DFT results

formula & space group & case & functional & remark & result & experimental value \\
\hline
BeCdSe2 & I-42d & neutral Cd vacancy, 32-atom cell & HSE12s & - & computed largest gap near E$_{F}$ 1.603 eV; computed energy of the lowest unoccupied state relative to the highest occupied state 0.593 eV; total spin magnetic moment of the cell 2 Bohr magnetons; maximum local spin moment 0.316 Bohr magnetons & - \\
Ge$_{3}$Si$_{2}$ & Imm2, orthorhombic & - & DFT-PBEsol & - & computed largest gap near E$_{F}$ 0.296 eV; computed energy of the lowest unoccupied state relative to the highest occupied state 0.296 eV & Si0.4Ge0.6 (alloy, amorphous): optical gap 1.53 eV (film, hydrogenated (about 10 at.% H), E04 gap (absorption 10^4 cm-1), photothermal deflection spectroscopy) \\
Ga$_{2}$In$_{5}$P$_{6}$As & R3m, rhombohedral & substitutional aluminum impurity at the gallium site (next to 4 P), site fraction 1/6 & HISS & - & computed largest gap near E$_{F}$ 1.420 eV; computed energy of the lowest unoccupied state relative to the highest occupied state 1.420 eV & - \\
BiLiCs$_{2}$ & Cmcm, orthorhombic & substitutional tellurium impurity at the bismuth site, site fraction 1/8 & DFT-HSE06 & - & computed largest gap near E$_{F}$ 0.857 eV; computed energy of the lowest unoccupied state relative to the highest occupied state 0.000 eV & - \\
VCa$_{3}$N$_{3}$ & Cmcm, orthorhombic & - & HISS & - & computed largest gap near E$_{F}$ 2.383 eV; computed energy of the lowest unoccupied state relative to the highest occupied state 2.383 eV & - \\
CaMnSi2O6 & C2/c & V substituting for Si, 1 in 8 & PBE0 & not the ground state & computed largest gap near E$_{F}$ 3.402 eV; computed energy of the lowest unoccupied state relative to the highest occupied state 3.402 eV; total spin magnetic moment of the cell 21 Bohr magnetons; maximum local spin moment 4.399 Bohr magnetons & - \\
GaCd$_{2}$NaO$_{4}$ & I$\bar{4}$2m, tetragonal & - & DD-RSH-CAM & - & computed largest gap near E$_{F}$ 3.788 eV; computed energy of the lowest unoccupied state relative to the highest occupied state 3.788 eV & - \\
GaIn$_{6}$ScN$_{8}$ & C2/m, monoclinic & neutral antisite scandium on the indium sublattice (site 3 of 3), supercell of 32 atoms & DFT-PBEsol & - & computed largest gap near E$_{F}$ 0.436 eV; computed energy of the lowest unoccupied state relative to the highest occupied state 0.436 eV & - \\
SnZnAg$_{2}$S$_{3}$Te & P1, triclinic & substitutional chlorine impurity at the tellurium site, site fraction 1/5 & DFT-PBEsol & doubtful: the moment doesn't fit the electron count, so bands are partly filled on this k-mesh & computed largest gap near E$_{F}$ 0.303 eV; computed energy of the lowest unoccupied state relative to the highest occupied state 0.000 eV & - \\
SnGe$_{2}$SiSe$_{8}$ & P2, monoclinic & substitutional indium impurity at the germanium site (site 2 of 2), site fraction 1/8 & DFT (LDA) & - & computed largest gap near E$_{F}$ 1.476 eV; computed energy of the lowest unoccupied state relative to the highest occupied state 0.000 eV & - \\
SiS$_{2}$ & P2$_{1}$/c, monoclinic & substitutional tellurium impurity at the sulfur site (site 2 of 2), site fraction 1/24 & r2SCAN+D4 & - & computed largest gap near E$_{F}$ 2.739 eV; computed energy of the lowest unoccupied state relative to the highest occupied state 2.739 eV & - \\
2H-MoTe$_{2}$ & P6$_{3}$/mmc, hexagonal & substitutional hafnium impurity at the molybdenum site, site fraction 1/8 & DFT-HSE06 & - & computed largest gap near E$_{F}$ 0.314 eV & undoped MoTe2 (2H, P63/mmc): band gap 0.88 eV (300 K, infrared measurement at ambient conditions) \\
Rb$_{2}$Sb$_{2}$SSe$_{3}$ & P1, triclinic & substitutional cesium impurity at the rubidium site (next to 1 S and 5 Se), site fraction 1/8 & DFT-HSE06 & - & computed largest gap near E$_{F}$ 2.245 eV; computed energy of the lowest unoccupied state relative to the highest occupied state 2.245 eV & - \\
In$_{2}$ScYN$_{4}$ & P2/m, monoclinic & neutral nitrogen-site vacancy (next to 3 In, 2 Sc and 1 Y), supercell of 32 atoms & DFT (LDA) & - & computed largest gap near E$_{F}$ 0.935 eV; computed energy of the lowest unoccupied state relative to the highest occupied state 0.000 eV & - \\
CaMoO4 & I41/amd & - & DFT-r2SCAN & - & computed largest gap near E$_{F}$ 4.206 eV; computed energy of the lowest unoccupied state relative to the highest occupied state 4.206 eV & CaMoO4 (I41/a): band gap 3.87 eV (powder, optical band gap) \\
Ge$_{7}$SSe$_{2}$Te$_{4}$ & Cm, monoclinic & neutral antisite germanium on the selenium sublattice (3-fold site), supercell of 42 atoms & DFT-HSE06 & - & computed largest gap near E$_{F}$ 0.449 eV & - \\
Al$_{4}$In$_{2}$P$_{5}$Sb & Cm, monoclinic & neutral hydrogen in an interstitial position, supercell of 36 atoms & DFT-r2SCAN & - & computed largest gap near E$_{F}$ 1.080 eV; computed energy of the lowest unoccupied state relative to the highest occupied state 0.000 eV & - \\
GaPO$_{2}$S$_{2}$ & P1, triclinic & - & r2SCAN0 & - & computed largest gap near E$_{F}$ 5.411 eV; computed energy of the lowest unoccupied state relative to the highest occupied state 5.411 eV & - \\
MoN2 & P-6m2 & - & TASK & - & computed largest gap near E$_{F}$ 1.124 eV; computed energy of the lowest unoccupied state relative to the highest occupied state 1.124 eV & - \\
HfBaS$_{3}$ & Cmmm, orthorhombic & substitutional vanadium impurity at the hafnium site, site fraction 1/6 & PBE0 & - & computed largest gap near E$_{F}$ 1.706 eV; computed energy of the lowest unoccupied state relative to the highest occupied state 1.706 eV; total spin magnetic moment of the cell 1 Bohr magnetons; maximum local spin moment 1.050 Bohr magnetons & - \\
KPbIrH6 & P3m1 & neutral K vacancy, 72-atom cell & TASK & - & computed largest gap near E$_{F}$ 1.545 eV; computed energy of the lowest unoccupied state relative to the highest occupied state 0.358 eV & - \\
Li3NbO4 & I-43m & S substituting for O (next to 3 Li and 3 Nb), 1 in 16 & CAM-B3LYP & - & computed largest gap near E$_{F}$ 7.639 eV; computed energy of the lowest unoccupied state relative to the highest occupied state 7.639 eV & - \\
SnCdSiO$_{5}$ & C2/c, monoclinic & - & DFT-HSE06 & - & computed largest gap near E$_{F}$ 4.177 eV; computed energy of the lowest unoccupied state relative to the highest occupied state 4.177 eV & - \\
Al$_{3}$In$_{2}$N$_{5}$ & I$\bar{4}$m2, tetragonal & neutral oxygen in an interstitial position, supercell of 50 atoms & DD-PBE0 & - & computed largest gap near E$_{F}$ 2.854 eV; computed energy of the lowest unoccupied state relative to the highest occupied state 2.854 eV & - \\
MoW$_{3}$S$_{6}$Se$_{2}$ & Imm2, orthorhombic & - & HISS+SOC & - & computed largest gap near E$_{F}$ 1.149 eV; computed energy of the lowest unoccupied state relative to the highest occupied state 1.149 eV & - \\
K$_{2}$BC$_{3}$N$_{3}$ & Fdd2, orthorhombic & - & DD-r2SCANH & doubtful & computed largest gap near E$_{F}$ 5.195 eV & - \\
Sb$_{2}$S$_{3}$ & P$\bar{1}$, triclinic & substitutional lead impurity at the antimony site (site 3 of 4), site fraction 1/16 & r2SCAN+rVV10 & doubtful: the cells may differ in a second way, such as a distortion that only some of them made, so their differences needn't come from the stated change & computed largest gap near E$_{F}$ 1.561 eV & undoped Sb2S3 (orthorhombic): band gap 1.7 eV (0 K, approximate) \\
Ga$_{5}$In$_{2}$P$_{7}$ & Cm, monoclinic & substitutional silicon impurity at the gallium site (site 1 of 5), site fraction 1/10 & DFT-PBEsol & doubtful: it relaxed to a cell whose proportions differ from the given one's by over 8% & computed largest gap near E$_{F}$ 1.032 eV; computed energy of the lowest unoccupied state relative to the highest occupied state 0.000 eV & - \\
ZrBaO$_{3}$ & I4/mcm, tetragonal & substitutional hafnium impurity at the zirconium site, site fraction 1/8 & DFT-r2SCAN & - & computed largest gap near E$_{F}$ 3.785 eV; computed energy of the lowest unoccupied state relative to the highest occupied state 3.785 eV & undoped ZrBaO3 (cubic perovskite, Pm-3m): band gap 5.3 eV \\
Zn$_{2}$CdTe$_{3}$ & P3m1, trigonal & neutral cadmium-site vacancy (site 1 of 2), supercell of 36 atoms & DFT (LDA) & - & computed largest gap near E$_{F}$ 0.579 eV; computed energy of the lowest unoccupied state relative to the highest occupied state 0.000 eV & - \\
MgBaS$_{2}$O$_{8}$ & R$\bar{3}$, rhombohedral & - & DFT-PBEsol & - & computed largest gap near E$_{F}$ 6.124 eV; computed energy of the lowest unoccupied state relative to the highest occupied state 6.124 eV & - \\
ScSbNi2O6 & R3 & Ge substituting for Ni (site 2 of 2), 1 in 8 & DFT-HSE06 & - & computed largest gap near E$_{F}$ 2.874 eV; computed energy of the lowest unoccupied state relative to the highest occupied state 2.874 eV; total spin magnetic moment of the cell 2 Bohr magnetons; maximum local spin moment 1.707 Bohr magnetons & - \\